- Ni7CuN2 (nickel copper nitride) [#123], on the lattice of Mn7CuN2: DFT (PBEsol) density of states within about 0.2 eV of the Fermi level 1.467 states/eV per atom, spin polarisation near the Fermi level -40.72 %, largest spin moment on one atom 0.649 μB
- AlB2-type CrB2: r2SCAN meta-GGA density of states within about 0.2 eV of the Fermi level 0.393 states/eV per atom, mean Fermi velocity 3.272 10⁵ m/s, spin polarisation near the Fermi level 68.57 %, shear modulus (Hill average) 196.4 GPa, Young's modulus (Hill average) 466.6 GPa, elastic constant C11 607.9 GPa [experiment: shear modulus = 175 GPa (single crystal, 300 K, rectangular parallelepiped resonance), Young's modulus = 540 GPa, C11 = 583.7 GPa (single crystal, 300 K, rectangular parallelepiped resonance)]
- LuHgSn2 [P4/nmm], on the lattice of LuGaSn2: r2SCAN+rVV10+SOC (remark: doubtful) density of states within about 0.2 eV of the Fermi level 0.369 states/eV per atom
- Ni3In2Se2 shandite, +2% biaxial strain in the (0001) plane: TASK density of states within about 0.2 eV of the Fermi level 0.488 states/eV per atom
- TiW4 [I4/m]: DFT (PBEsol) density of states within about 0.2 eV of the Fermi level 0.549 states/eV per atom, shear modulus (Hill average) 117.3 GPa, Young's modulus (Hill average) 307.8 GPa, elastic constant C11 428.5 GPa, elastic constant C12 208.2 GPa, elastic constant C13 178.4 GPa
- beta-Pt2Si: BEEF-vdW density of states within about 0.2 eV of the Fermi level 0.220 states/eV per atom
- AlB3P4 [#160]: DFT (PBEsol) density of states within about 0.2 eV of the Fermi level 0.124 states/eV per atom
- Sb3Te4 [#166], at 3 GPa: DFT-LDA density of states within about 0.2 eV of the Fermi level 0.477 states/eV per atom
- PtSn2 [I4/mcm]: DFT (PBEsol) density of states within about 0.2 eV of the Fermi level 0.466 states/eV per atom
- Mo2In2C [P63/mmc]: BEEF-vdW density of states within about 0.2 eV of the Fermi level 0.552 states/eV per atom
- ZrSnSe4 [P2/m], on the lattice of ZrTiSe4: rev-vdW-DF2 density of states within about 0.2 eV of the Fermi level 0.249 states/eV per atom
- UFe5Si3 (uranium iron silicide) [#123]: rev-vdW-DF2 (remark: doubtful) density of states within about 0.2 eV of the Fermi level 0.908 states/eV per atom, spin polarisation near the Fermi level -35.18 %, largest spin moment on one atom 2.286 μB